Simulation summary

Experiment gives K2Ga2O(BO3)2 (P321) a volume of 14.15 Å³/atom (diffraction). trigonal K$_2$Ga$_2$O(BO$_3$)$_2$ in P321, no. 150 was studied in HSE06, where its volume equals 14.4 Å3/atom.